Calculations on CaAc$_{2}$O$_{4}$ [I4/mmm] with N12 yield a formation energy of -2.9 eV per atom.
With HSE, we obtain for WTa$_{2}$Mo$_{3}$ [Cmm2] a bulk modulus of 263 GPa.
With r²SCAN+D3(BJ), we obtain for ScSbO$_{4}$ [P2$_{1}$/c] (remark: without LO-TO splitting) a highest zone-center phonon frequency of 786 cm⁻¹.
With HSE, we obtain for Tc2As3P5 [P1] a theoretical smallest direct gap of 1.017 eV and a hole mass (harmonic mean over directions) of 0.553 m_e.
Calculations on MoRu$_{5}$ [P-62m] with RPA@r²SCAN yield a formation energy of 0.0 eV per atom.
With GGA-PBEsol, we obtain for CdZn$_{5}$S$_{4}$Se$_{2}$ [P3m1] ([0001], [11-20] shear strain component = +6.75%) an energy relative to the unstrained cell of 7.045 meV/atom and a shear stress of 1.572 GPa.
Calculations on β-NaFeO2-type ZnGeN$_{2}$ with PET-MAD-S 1.6 (machine-learned potential) yield a formation energy of -0.4 eV per atom.
Calculations on Li$_{2}$CN$_{2}$ [R-3m] with SCAN (remark: doubtful: it includes the strain energy of another functional's geometry) yield a formation energy of -0.8 eV per atom.
With r²SCAN, we obtain for AlPS$_{3}$Se [P1] (biaxially strained by +1.6% in the (001) plane) a lowest optical phonon at the zone centre (negative if imaginary) of 81.79 cm⁻¹, a mean electronic relative permittivity of 4.926 and a long-wavelength refractive index (mean over directions) of 2.219.
With HSE, we obtain for K$_{2}$Mg$_{2}$Si$_{2}$O$_{7}$ [P-31m] a theoretical smallest direct gap of 7.017 eV.
In experiments on CaF2 (Fm-3m), the volume is 13.59 Å³/atom (298 K, diffraction). With GGA-PBEsol, we obtain for CaF$_{2}$ [P4$_{2}$/mnm] a volume of 16 Å³ per atom.
With GGA-PBEsol, we obtain for V6WPt [I4/mmm] a lowest optical phonon at the zone centre (negative if imaginary) of 145.3 cm⁻¹.
With HSE, we obtain for HfZrMn4 [F-43m] (-1% uniaxial strain along [110]) (remark: doubtful) a volume of 18 Å³ per atom.
With GGA-PBEsol, we obtain for NbAs [I4$_{1}$md] (biaxially strained by -2.4% in the (100) plane) a lowest optical phonon at the zone centre (negative if imaginary) of 151.9 cm⁻¹.
Calculations on chalcopyrite MgSiAs$_{2}$ (at a pressure of 2 GPa) with PBEsol+D3(BJ)-ATM yield a volume of 22 Å³ per atom.
Calculations on Cs$_{2}$PdC$_{2}$ [P-3m1] with HSE yield a theoretical smallest direct gap of 2.628 eV.
With HSE, we obtain for SnSiGe$_{2}$ [P3m1] (biaxially strained by +3% in the (0001) plane) a theoretical band gap of 0.0 eV.
Calculations on TaNbSi2As2 [P4mm] with GGA-PBEsol yield a formation energy of -0.6 eV per atom.
Calculations on In$_{3}$GaP$_{4}$ [R3m] with GFN1-xTB (tight binding) yield a volume of 25 Å³ per atom.
Calculations on Cr3Si-type Mo$_{3}$Sn (biaxially strained by +0.8% in the (110) plane) with r²SCAN+SOC yield a theoretical band gap of 0.0 eV.
Calculations on OsOBr$_{2}$ [Immm] with r²SCAN+D3(BJ) yield a formation energy of -0.7 eV per atom.
Calculations on BaCaZn2Ge2 [P-3m1] with MACE-MPA-0 (machine-learned potential) yield a bulk modulus of 40 GPa.
Calculations on HfIrRhIn [I-4m2] with HSE12s yield a density of states within about 0.2 eV of the Fermi level of 0.195 states/eV per atom and a mean Fermi velocity of 9.479 10⁵ m/s.
Calculations on CsSnSb [R3m] (lattice fixed to that of RbSnSb) with HSE yield a theoretical band gap of 0.7 eV.